crystal & symmetry & system & expt. & functional & remark & result \\
\hline
L12 Au3Ag & #221 & - & - & DFT-PBEsol & - & atomic volume 17.1 A^3/atom \\
NbW2MoS8 & #25 & under biaxial strain of +1% in the (010) plane & - & PBE+D3(BJ) & - & D(E) averaged from about 0.4 eV below to about 0.4 eV above EF 0.226 states/eV per atom; E(ε) − E(0) 2.900 meV/atom; avg. in-plane stress (+ = tension) 2.725 GPa \\
NaCuTiN2 & #115 & - & - & PET-MAD-S 1.6 (machine-learned potential) & - & formation energy -0.68 eV atom⁻¹ \\
Nb2TiTaO8 & Cm & - & - & DFT-r2SCAN & - & atomic volume 13.1 A^3/atom \\
B2 MnPt & Pm-3m & - & - & r2SCAN+rVV10 & not the ground state & magnetic moment per atom 2.34 μB/atom \\
ordered Mg0.5Zn0.5O & #31 & +2% uniaxial deformation along [010] & - & DFT-PBE & - & unit-cell edge length a 3.278 Å; length of lattice vector b 5.665 Å; lattice parameter c 5.547 Å; density 3.923 g/cm^3; mean nearest-neighbor separation 1.972 Å; d_min(O–first shell) 1.970 Å \\
γ-Ca2SiO4 & #62 & under biaxial strain of -3% in the (001) plane & - & DFT-r2SCAN & - & d_max from Si to its first coordination shell 1.651 Å; out-of-plane strain ε⊥ for the (001) orientation 2.272 % \\
ReMoO6 & P4/mbm & - & - & DFT-r2SCAN & - & D(E) averaged from about 0.4 eV below to about 0.4 eV above EF 0.157 states/eV per atom \\
VSnS2Se2 & #164 & keeping the VPtS2Se2 lattice & - & PBE+D3(BJ) & - & D(E) averaged from about 0.2 eV below to about 0.2 eV above EF 0.519 states/eV per atom; near-EF spin polarization 72.22 %; largest single-site spin moment (m_max) 1.324 μB \\
Sr2Cu5Cd5 & #187 & - & - & SevenNet-l3i5 (machine-learned potential) & without LO-TO splitting & highest Γ-point phonon frequency 208 cm-1 \\
ordered In0.75Al0.25As & #25 & keeping the In3AlP4 lattice & - & DFT-PBE & - & electron band mass 0.05 m_e \\
Bi2CuO4 & #139 & - & - & r2SCAN+D3(BJ) & doubtful & D(E) averaged from about 0.2 eV below to about 0.2 eV above EF 0.141 states/eV per atom \\
PbFCl & #194 & +0.5% uniaxial deformation along [0001] & unstrained PbFCl (P4/nmm): volume 20.40 Å³/atom (diffraction) & SCAN & - & atomic volume 20.6 A^3/atom \\
WZrS3Se & P3m1 & +2.4% biaxial strain in the (0001) plane, other dimensions held & - & DFT (LDA) & doubtful & D(E) averaged from about 0.2 eV below to about 0.2 eV above EF 0.216 states/eV per atom \\
NbPt6Si6 & #191 & at p = 10 GPa & - & DFT-PBE & - & D(E) averaged from about 0.4 eV below to about 0.4 eV above EF 0.491 states/eV per atom \\
ordered TiS1.5Se0.5 & #156 & - & - & DFT-PBE & doubtful: it includes the strain energy of another functional's geometry & formation energy -1.30 eV atom⁻¹ \\
HfN & #194 & - & - & SCAN & doubtful & mean Fermi velocity ⟨vF⟩ 5.103 10⁵ m/s \\
ordered Hg0.25Cd0.75S0.75Se0.25 & #156 & - & - & optB88-vdW & - & bulk modulus K 51 GPa \\
NiCu & #51 & - & - & LAK & doubtful & D(E) averaged from about 0.4 eV below to about 0.4 eV above EF 0.978 states/eV per atom \\
HfFeSe & #216 & +2.4% uniaxial deformation along [111] & - & DFT-PBE & doubtful: it includes the strain energy of another functional's geometry & E(ε) − E(0) -1.455 meV/atom \\
Rb2S3 & #36 & - & - & GLLB-SC & - & electron band mass 0.74 m_e \\
GaAlNAs & P3m1 & - & - & DFT-PBEsol & - & D(E) averaged from about 0.2 eV below to about 0.2 eV above EF 0.134 states/eV per atom; mean Fermi velocity ⟨vF⟩ 4.151 10⁵ m/s \\
ordered SnS0.25Se0.75 & #47 & - & SnS0.25Se0.75 (alloy, Pnma): band gap 0.99 eV (77 K) & DFT (LDA) & doubtful: the gap is so narrow that the bands may be crossed or inverted & calculated smallest direct gap 0.036 eV \\
W3MoS8 & Imm2 & -2% biaxial strain in the (010) plane & - & PBE+D3(BJ) & - & atomic volume 16.8 A^3/atom \\